triclinic CuWO4: calculated and measured properties

Bulk modulus: calculated: vdW-DF2, Reuss's bound, as under hydrostatic pressure 60.2 GPa; DFT-r2SCAN 117 GPa; DFT-HSE06 99 GPa; r²SCAN+U+rVV10 135 GPa; optB86b-vdW, Reuss's bound, as under hydrostatic pressure 81.6 GPa; PBE0 102 GPa; DFT-PBE 75.8 GPa; revTPSS, Reuss's bound, as under hydrostatic pressure 69.9 GPa; HSEsol, Reuss's bound, as under hydrostatic pressure 88.6 GPa; PBEsol, Reuss's bound, as under hydrostatic pressure 66.6 GPa; r²SCAN+U, Reuss's bound, as under hydrostatic pressure 97.5 GPa; r²SCAN+D3 128 GPa; BEEF-vdW 71.8 GPa; MS2, Reuss's bound, as under hydrostatic pressure 72.9 GPa | experiment: 139 GPa (triclinic cuproscheelite, high-pressure powder x-ray diffraction)
Formation energy: calculated: r²SCAN0 -1.833 eV/atom; HSE06+D3 -1.602 eV/atom; optB86b-vdW -1.729 eV/atom; DFT-PBE -1.586 eV/atom; DFT (LDA) -1.869 eV/atom; DFT-r2SCAN -1.795 eV/atom; PBE0 -1.669 eV/atom; r²SCAN+U+rVV10 -1.755 eV/atom; r²SCANh -1.804 eV/atom; r²SCAN, corrected for spin-orbit coupling -1.786 eV/atom; DFT-HSE06 -1.66 eV/atom; MS2 -1.638 eV/atom; B3LYP -1.812 eV/atom; DFT-PBEsol -1.628 eV/atom | experiment: -1105 kJ/mol, or -1.9088 eV/atom (formation enthalpy, 298 K)
Band gap: calculated: DFT-HSE06 3.52 eV; vdW-DF-cx 0.35 eV; r²SCAN+U+rVV10 1.17 eV; PBE0 4.34 eV; DFT-PBE 0.75 eV; DFT (LDA) 0.13 eV; AM05 0.48 eV; SCAN 0.00 eV; vdW-DF3-opt2 0.00 eV; DFT-PBEsol 0.37 eV; PBEsol with its own U and V, on the r²SCAN structure 3.05 eV; TASK, on the r²SCAN structure 1.24 eV; DFT-r2SCAN 1.27 eV; PBE+D3 0.51 eV | experiment: 2.3 eV; 2.25 eV
Highest zone-center phonon (calculated without LO-TO splitting): calculated: r²SCAN+U 906 cm⁻¹; DFT-r2SCAN 895 cm⁻¹; PBEsol+U 890 cm⁻¹ | experiment: 906 cm⁻¹ (single crystal, Raman scattering)
Volume: calculated: DFT-PBEsol 11.04 Å³/atom; PBE+D3 11.33 Å³/atom; r²SCANh 11.07 Å³/atom; revTPSS 11.24 Å³/atom; B3LYP 11.95 Å³/atom; DFT (LDA) 10.55 Å³/atom; PET-OMAD-S (machine-learned potential) 11.02 Å³/atom; DFT-r2SCAN 11.13 Å³/atom; DFT-PBE 11.96 Å³/atom; LAK 11.5 Å³/atom; PBE0 11.36 Å³/atom; DFT-HSE06 11.39 Å³/atom; optB86b-vdW 11.22 Å³/atom; rev-vdW-DF2 11.29 Å³/atom | experiment: 11.10 Å³/atom (diffraction); 11.02 Å³/atom (diffraction)
Electronic dielectric constant: calculated: r²SCAN shifted to the HSE06 gap 5.05; PBEsol+U 5.93; HSE06, on the structure from r²SCAN+U 4.87; DFT-HSE06 4.85 | experiment: 4.5 (along c, fit to index dispersion from interference fringes)